First-principles data

* RhPoAt (C2/m): rVV10 volume 30 Å³ per atom
* HgCN2 (C2/m): r2SCAN volume 14 Å³ per atom [experimental value: HgCN2 (P21/c): volume 15.25 Å³/atom (diffraction)]
* Bi3Hg4K (P4/mmm): r2SCAN volume 33 Å³ per atom
* BaPt4Si4 (I4/m): r2SCAN volume 18 Å³ per atom
* Ti3Al2 (C2/m): PET-OMat-S (machine-learned potential) volume 17 Å³ per atom
* CdCu2GeSe2Te2 (P1): r2SCAN volume 26 Å³ per atom
* AsAuCs2 (Cmcm): HSE06 volume 38 Å³ per atom
* InScO2 (Ima2): r2SCAN volume 17 Å³ per atom
* Ir2RhSc4 (R-3m): PBEsol volume 18 Å³ per atom
* Mo2NbSi4V3 (Amm2): PET-MAD-S 1.6 (machine-learned potential) volume 14 Å³ per atom
* Ga2S5 (I4/m): PBEsol volume 20 Å³ per atom
* Pt2SiSnZr2 (R3m): PBEsol volume 20 Å³ per atom